Computed values

formula & symmetry & system & theory & remark & electron affinity [eV] & experiment \\
\hline
TiGeO$_4$ & Cmmm & (010) facet, film thickness 12.9 Å & PBE0 & - & 5.67 & - \\
Cs$_2$SnI$_6$ & Fm$\bar{3}$m & (111) facet, film thickness 20.9 Å & LAK & - & 5.14 & - \\
Sc$_5$InN$_6$ & C2/m & (100) facet, film thickness 14.3 Å & TPSS & - & 3.05 & - \\
Cd2SeTe & P3m1 & (11-20) surface, 4.5 Å film & LDA & - & 3.40 & - \\
Sn$_2$GeZnO$_4$ & Pm & two-dimensional structure, 1L nanosheet & r2SCAN+rVV10 & doubtful & 2.41 & - \\
ordered AlTe$_{0.5}$Se$_{0.5}$ & R3m & two-dimensional structure, layer count 4 & HSE06 & doubtful: the run may have ended in a false, metastable or unconverged electronic or spin state & 3.44 & - \\
beta-Ga2O3 & C2/m & (100) surface, 6.1 Å film & LDA & - & 5.63 & electron affinity = 4 eV (single crystal, (100) face, photoemission spectroscopy) \\
cubic GeTe & Fm-3m & (100) surface, 6.0 Å film & r2SCAN & doubtful: the cells may differ in a second way, such as a distortion that only some of them made, so their differences needn't come from the stated change & 3.45 & GeTe (R3m): electron affinity = 4.2 eV (2e+20 carriers per cm³, from Al-Al2O3-GeTe junction, tunnelling) \\
Cs$_2$O & Pnnm & (001) facet, film thickness 8.4 Å & HSEsol & - & 0.91 & Cs2O (phase not stated): electron affinity = 0.6 eV (layer in Ag-O-Cs photocathode) \\
PbCdTe2 & R-3m & (10-10) surface, 7.8 Å film & HSE06 & - & 3.94 & - \\
SiO$_2$ & - & (001) slab, slab thickness of about 9 Å & RPBE+D3 & - & 3.67 & - \\
ordered Ge$_{0.5}$Si$_{0.5}$O$_2$ & Cmmm & (010) facet, film thickness 9.2 Å & HSE06@PBE & - & 4.82 & - \\
wurtzite InN & P63mc & (11-20) surface, 9.0 Å film & PBEsol & - & 5.04 & InN (P63mc): electron affinity = 5.8 eV (approximate value) \\
orthorhombic CsPbBr$_3$ & Pnma & (010) facet, film thickness 9.1 Å & revTPSS & - & 2.50 & - \\
clinoenstatite-type MgGeO$_3$ & - & (001) facet, film thickness 10.2 Å & r2SCAN & - & 3.41 & - \\
t-HfO$_2$ & - & (100) facet, film thickness 3.6 Å & PBEsol & - & 2.21 & HfO2 (phase not stated): electron affinity = 2.7 eV \\